DFT results

AgAu(OH)2 (No. 2) | r²SCAN+rVV10 | ΔHf: -0.53 eV per atom
Mn2VSbTe2 (No. 63) | r²SCAN+rVV10 | ΔHf: -0.41 eV per atom
Sr2B (No. 139) | DFT-r2SCAN | ΔHf: -0.15 eV per atom
CrZr2AsSe4 (No. 156) | r²SCAN+rVV10 | ΔHf: -1.25 eV per atom
CaAg2WS4 (No. 29) | DFT-r2SCAN | ΔHf: -0.96 eV per atom
Co3WN5 (No. 156) | DFT-r2SCAN | ΔHf: -0.07 eV per atom
Cd8Ru3Nb5O28 (No. 5) | DFT-r2SCAN | ΔHf: -1.92 eV per atom
CsFeO2 (No. 64) | r²SCAN+U | ΔHf: -1.76 eV per atom
NbPd3Te3 (No. 62) | r²SCAN+rVV10 | ΔHf: -0.43 eV per atom
LiGeBO3 (Cc) | DFT-r2SCAN | ΔHf: -2.06 eV per atom
Y2ZnGeO6 (No. 88) | DFT-r2SCAN | ΔHf: -2.84 eV per atom
BaCa2O3 (No. 194) | DFT-r2SCAN | ΔHf: -3.00 eV per atom
Li4Fe4CoAs5 (No. 85) | DFT-r2SCAN | ΔHf: -0.41 eV per atom
Na3Mg2Hf2O6N (No. 12) | DFT-r2SCAN | ΔHf: -2.67 eV per atom
Sb2TeS2 (No. 160) | r²SCAN+rVV10 | ΔHf: -0.21 eV per atom
CoNi3 (No. 194) | DFT-PBEsol | ΔHf: 0.02 eV per atom
Ca38Mn7Bi15N15 (No. 123) | r²SCAN+rVV10 | ΔHf: -1.14 eV per atom
Ga3Bi5 (No. 11) | r²SCAN+rVV10 | ΔHf: 0.06 eV per atom
YHfGe2N5 (No. 14) | DFT-r2SCAN | ΔHf: -0.95 eV per atom
YCuAlP (No. 129) | r²SCAN+rVV10 | ΔHf: -0.66 eV per atom
CrAuAl2 (No. 59) | DFT-r2SCAN | ΔHf: -0.34 eV per atom
CaMnTiN3 (Pnma) | DFT-r2SCAN | ΔHf: -1.30 eV per atom
monoclinic Cu2GeS3 | DFT-r2SCAN | ΔHf: -0.41 eV per atom [measured: formation enthalpy -213.7 kJ/mol, or -0.3691 eV/atom (298 K, EMF with Cu4RbCl3I2 solid electrolyte)]
Li2Co2Rh2Ga5 (No. 63) | DFT-PBEsol | ΔHf: -0.44 eV per atom
CuMgMnPtSe4 (No. 115) | r²SCAN+rVV10 | ΔHf: -0.66 eV per atom
CoPtGa2Te6 (No. 146) | r²SCAN+rVV10 | ΔHf: -0.23 eV per atom
SrNiAg (No. 11) | DFT-r2SCAN | ΔHf: -0.17 eV per atom
ScIn2N3 (No. 139) | DFT-r2SCAN | ΔHf: -0.64 eV per atom
BeMn2F6 (No. 68) | r²SCAN+U | ΔHf: -3.10 eV per atom
LiAlV2S6 (No. 5) | r²SCAN+rVV10 | ΔHf: -0.84 eV per atom
MgPtSn2 (No. 64) | DFT-r2SCAN | ΔHf: -0.45 eV per atom
V2O5 (No. 11) | r²SCAN+U+rVV10 | ΔHf: -2.22 eV per atom [measured: V2O5 (Pmmn): formation enthalpy -373 kcal/mol (298 K)]